cubic Cr1 F3 Tl1 [Pm-3m] by r2SCAN -> net magnetization 0.80 μ_B/atom
rhombohedral F6 Pb1 Zn1 [R-3] by r2SCAN+rVV10 -> shear elastic modulus 18 GPa, Young's modulus E 45 GPa
hexagonal Au1 La1 Si1 [P-6m2] by r2SCAN (remark: the magnetic order is undecided) -> site magnetic moment (max.) 0.05 μ_B, μ0M 0.03 T, Fermi-level spin polarization magnitude 20 %
AlB2-type MnB2 [P6/mmm] by r2SCAN -> ΔHf -0.34 eV atom⁻¹ [experimental value: formation enthalpy -63.4 kJ/mol, or -0.219 eV per atom (at 298 K, by high-temperature solution calorimetry)]
cubic B2 In1 Nd1 Rh6 [Fm-3m] by r2SCAN (remark: 4f moments left out; the magnetic order is undecided) -> site magnetic moment (max.) 0.18 μ_B, μ0M 0.09 T, Fermi-level spin polarization magnitude 3 %, energy of the lowest non-ferromagnetic order relative to the ferromagnetic state 1.8 meV per magnetic atom
orthorhombic Bi2 Ca2 Ra1 [Pnma] by HSE06 -> calculated minimum direct band gap 0.14 eV
Mn2Co2As2N [I4/mmm] by r2SCAN -> ΔHf -0.20 eV atom⁻¹
CuCd2(PO4)2 [P-1] by constrained RPA (on PBEsol's bands without spin) -> energy needed to transfer an electron from one ion to another, normalized by its orbitals' broadening from hopping 15.62, frontier d-band interaction-to-bandwidth ratio U/W (cRPA) 15.77, constrained-RPA on-site interaction U for the frontier d manifold 3.4 eV
rock-salt manganese(II) oxide [Fm-3m] by G₀W₀@HSE06 -> smallest same-spin direct gap from G0W0 on top of HSE06 4.27 eV, splitting between majority- and minority-spin conduction band edges in HSE06-based G0W0 0.00 eV, HSE06+G0W0 band gap 3.68 eV, VBM spin splitting (G0W0, HSE06 starting point) 0.00 eV [experimental value: band gap 3.6 eV (298 K)]
monoclinic Hf1 Pb1 Se4 Tl2 [C2/c] by r2SCAN+rVV10 -> ρ 8.24 g/cc, energy above the convex hull of competing phases -11 meV atom⁻¹, cohesive energy Ec 4.11 eV atom⁻¹
LaSbTe [Pnma] by r2SCAN+rVV10 -> net magnetization 0.00 μ_B/atom
hexagonal Ir1 Pt2 Sn3 U3 [P-6] by PBE -> V/N 22.0 Å^3/atom
rhombohedral Ag4 Se5 Sn3 [R-3m] by PBE -> ΔHf -0.23 eV atom⁻¹
cubic lithium iodide (LiI) [I-43m] by PBE -> ρ 2.67 g/cc, energy above the convex hull of competing phases 34 meV atom⁻¹, cohesive energy Ec 2.67 eV atom⁻¹ [experimental value: LiI (B1, Fm-3m): density 4.06 g/cm³; LiI (Fm-3m): cohesive energy 2.8 eV per atom (from formation heats)]
LiAlSiO4 [I212121] by r2SCAN -> V/N 10.1 Å^3/atom [experimental value: LiAlSiO4 (Pna21): volume 11.54 Å³/atom (diffraction)]
Pt2TlBi [P-6m2] by r2SCAN -> V/N 22.3 Å^3/atom
orthorhombic cesium lead bromide by HSE06 -> calculated minimum direct band gap 2.65 eV
tetragonal Ac1 Au2 [I41/amd] by r2SCAN -> ρ 12.71 g/cc, energy above the convex hull of competing phases 36 meV atom⁻¹, cohesive energy Ec 4.34 eV atom⁻¹, N(EF) 0.51 per eV per atom
rhombohedral Li7 N8 W4 [R-3m] by r2SCAN -> V/N 8.9 Å^3/atom
tetragonal Be1 Ti2 [P4/mmm] by r2SCAN+rVV10 (remark: the magnetic order is undecided) -> net magnetization 0.00 μ_B/atom
Mn4PdAu [P4/mmm] by r2SCAN -> site magnetic moment (max.) 3.98 μ_B, μ0M 0.00 T, Fermi-level spin polarization magnitude 0.0 %, energy of the lowest non-ferromagnetic order relative to the ferromagnetic state -333.5 meV per magnetic atom
orthorhombic Cs3 Na1 Pb4 [Cmcm] by HSE06 -> calculated minimum direct band gap 1.09 eV
rhombohedral Cs1 F6 In2 Rb1 [R3] by r2SCAN -> ΔHf -2.71 eV atom⁻¹
tetragonal Na1 Te4 Tl3 [I422] by HSEsol -> calculated minimum direct band gap 0.94 eV, ρ 7.58 g/cc
alpha-FeB2O4 by r2SCAN+U -> net magnetization 0.00 μ_B/atom
Ti2NSe [P63/mmc] by PBE -> V/N 13.2 Å^3/atom
monoclinic B1 Ni3 O5 [P2/m] by r2SCAN+U (remark: the magnetic order is undecided) -> site magnetic moment (max.) 1.63 μ_B, μ0M 0.71 T, Fermi-level spin polarization magnitude 100 %, energy of the lowest non-ferromagnetic order relative to the ferromagnetic state 1 meV per magnetic atom
tetragonal B1 F6 K3 [I4/m] by r2SCAN0 -> net magnetization 0.00 μ_B/atom
rhombohedral cesium hexafluoroantimonate (CsSbF6) [R-3] by PBE0 -> ΔHf -2.69 eV atom⁻¹
cubic H1 N1 Zr1 [F-43m] by derived from r2SCAN and from the RPA on formation and cohesion (on PBE's orbitals) -> RPA correction to E_form 0.15 eV atom⁻¹
triclinic Ag1 Au1 F8 [P-1] by PBE -> net magnetization 0.00 μ_B/atom
monoclinic Ba2 Cu1 Ge2 Ir1 [P21] by PBE -> net magnetization 0.00 μ_B/atom